With PET-OMat-S (machine-learned potential), we obtain for MgSiN2 in R3m a volume of 11.1 Å³ per atom.
With vdW-DF-cx, we obtain for TiTa2Nb2N5 in R-3m a volume of 10.4 Å³ per atom.
As measured, unstrained ScN (Fm-3m) has a volume of 10.94 Å³/atom (diffraction). Calculations on rock-salt ScN in Fm-3m (-1% biaxial strain in the (001) plane) with DFT (PBEsol) yield a volume of 11.0 Å³ per atom.
With PET-OMat-S+D3(BJ) (machine-learned potential), we obtain for MgSe2O5 in C2/c (+1.2% uniaxial strain along [001]) a volume of 13.5 Å³ per atom.
With PET-OMat-S (machine-learned potential), we obtain for SnWO5 in Pm (under 10 GPa pressure) a volume of 12.9 Å³ per atom.
With WC, we obtain for Mg3ZnF8 in C2/m a volume of 11.4 Å³ per atom.
With PET-OMat-S (machine-learned potential), we obtain for Cd2Sn2S3Te in Pmmm a volume of 24.9 Å³ per atom.
When MgAl2S4 (Pnma) is measured, the volume is 19.10 Å³/atom (diffraction). With DFT (r2SCAN), we obtain for MgAl2S4 in Fd-3m a volume of 18.9 Å³ per atom.
Calculations on CdZnGa4O8 in F-43m (+1.2% uniaxial deformation along [110]) with MACE-MPA-0+D3(BJ) (machine-learned potential) yield a volume of 11.2 Å³ per atom.
With Stillinger-Weber (force field), we obtain for Cd2Zn2S3Se in P3m1 ((0001) biaxial strain, ε = -3%) a volume of 22.1 Å³ per atom.
Calculations on C2Si5 in R3m with DFT (PBEsol) yield a volume of 14.6 Å³ per atom.
Calculations on AlGaO3 in Cm with DFT (PBE) yield a volume of 10.3 Å³ per atom.
With PET-OMat-S+D3(BJ) (machine-learned potential), we obtain for RuNiSi2 in P2_1 ((001) biaxial strain, ε = -3.6%) a volume of 11.5 Å³ per atom.
Experiment gives unstrained PtSb (P63/mmc) a volume of 20.20 Å³/atom (diffraction). With PET-OMAD-S (machine-learned potential), we obtain for NiAs-type PtSb in P6_3/mmc ((11-20) biaxial strain, ε = +2%) a volume of 20.9 Å³ per atom.
Calculations on TiMoAl6 in C2/m with EAM (force field) (remark: doubtful: it relaxed to a cell whose proportions differ from the given one's by over 8%) yield a volume of 17.0 Å³ per atom.
With PET-OMat-S (machine-learned potential), we obtain for LaTi2BiO6 in R32 a volume of 12.5 Å³ per atom.
Calculations on PbRu2ZrO6 in P4/mmm with DFT (LDA) (remark: doubtful) yield a volume of 11.4 Å³ per atom.
Measurements on Cs2O (R-3m) find a volume of 33.10 Å³/atom (diffraction). With WC, we obtain for anti-CdCl2-type Cs2O in R-3m a volume of 35.2 Å³ per atom.
With PET-OMAD-S (machine-learned potential), we obtain for Pt3PdSi4 in Pm ((010) biaxial strain, ε = +1.5%) a volume of 14.9 Å³ per atom.
With DFT (PBEsol), we obtain for copper aluminum telluride in P3m1 ((0001) biaxial strain, ε = -1%) a volume of 26.6 Å³ per atom.
With DFT (PBEsol), we obtain for Pb7SnS4Se4 in Cmmm ((100) biaxial strain, ε = -1%) a volume of 26.5 Å³ per atom.
With DFT (PBEsol), we obtain for Ni3Si in Pm-3m a volume of 10.4 Å³ per atom.
Experiment gives Cu3SbS4 (I-42m) a volume of 19.55 Å³/atom (diffraction). With DFT (PBEsol), we obtain for famatinite Cu3SbS4 in I-42m a volume of 19.1 Å³ per atom.
With optB86b-vdW, we obtain for Sn3SiC4 in P-43m ((001) biaxial strain, ε = +2.4%) a volume of 15.0 Å³ per atom.